Crystal; Symmetry; Case; Theory; Volume [Å³ per atom]; observed
Mn2B; I4/mcm; -; HSE06; 8.3; volume = 9.29 Å³/atom (diffraction)
TlSe-type InGaTe2; #140; at 4 GPa; PBEsol; 25.4; -
Fr2RhF5; #123; -; PBEsol; 22.6; -
RuAgO3; #47; -; r2SCAN+rVV10; 11.8; -